[HSEsol] RbZnI3 in C2/m, No. 12, (001)-oriented surface, 11.7 Å thick film (remark: doubtful: it includes the strain energy of another functional's geometry): surface energy γ = 0.0 J m-2
[DFT (PBEsol)] RbAlS2 in Ama2, No. 40, (110)-oriented surface, 13.1 Å thick film: surface energy γ = 0.6 J m-2
[DFT (PBEsol)] Ti5NbCN5 in P3m1, No. 156, V_Ti^{×} (site 5 of 5), pure-element reservoirs, 48-atom supercell: ΔE_f = 3.6 eV
[DFT (PBEsol)] BaMgSnAs2 in Cc, No. 9, Ca_Ba, 1 out of 6: density of electronic states g(E) within roughly 0.4 eV on either side of the Fermi level = 0.149 states/eV per atom
[r2SCAN+SOC] SrZn2InGa in I4mm, No. 107, (100)-oriented surface, 8.8 Å thick film: calculated band-gap energy = 0.0 eV
[HSE06 hybrid DFT] Li2EuGeS4 in I-42m, No. 121, (100)-oriented surface, 16.2 Å thick film: calculated band-gap energy = 1.8 eV; vs experiment: bulk Li2EuGeS4 (I-42m): optical gap = 2.54 eV (reported as an indirect gap, at an unstated temperature)
[r2SCAN meta-GGA] TiTaW in P3m1, No. 156, (11-20)-oriented surface, 9.0 Å thick film: surface energy γ = 2.6 J m-2
[WC] bismuth phosphide in P2/m, No. 10: density of electronic states g(E) within roughly 0.4 eV on either side of the Fermi level = 0.187 states/eV per atom
[DFT (PBEsol)] W2Ga2Al7 in C2/m, No. 12, (010)-oriented surface, 4.1 Å thick film: density of electronic states g(E) within roughly 0.2 eV on either side of the Fermi level = 0.834 states/eV per atom
[DFT (PBEsol)] LaCoNi in P-6m2, neutral H interstitial, 24-atom cell: largest atomic shift in the host crystal = 0.226 Å
[r2SCAN+D3(BJ)] V2Sn2S5Se3 in Pm, As substituting for Se (site 2 of 3), 1 in 6: total spin moment per cell = 4.745 μB, largest atomic spin magnetic moment = 1.403 μB
[r2SCAN meta-GGA] Ga2B4As3Sb3 in P3m1, No. 156, V_Ga^{×} (next to 3 As and 1 Sb), pure-element reservoirs, 36-atom supercell (remark: doubtful): ΔE_f = 2.0 eV
[r2SCAN meta-GGA] Cs2Cu2Cd2SeS3 in Cm, No. 8: mass per unit volume = 4.700 g cm⁻³, mean NN distance = 2.521 Å, a-axis lattice constant = 14.43 Å, unit cell dimension b = 6.604 Å, c = 5.880 Å, angle β between the conventional lattice vectors a and c = 90.02 °
[DFT (PBEsol)] TaMn in Pm-3m, No. 221, (110)-oriented surface, 8.6 Å thick film: surface energy γ = 3.2 J m-2
[TM] ZrPd14In in P4/mmm, No. 123, V_Pd^{×} (site 2 of 5), 32 atoms per supercell: density of electronic states g(E) within roughly 0.4 eV on either side of the Fermi level = 1.042 states/eV per atom
[DFT (PBEsol)] BaSe2S in P-42_1m, No. 113, (100)-oriented surface, 10.6 Å thick film: CBM depth below vacuum = 3.9 eV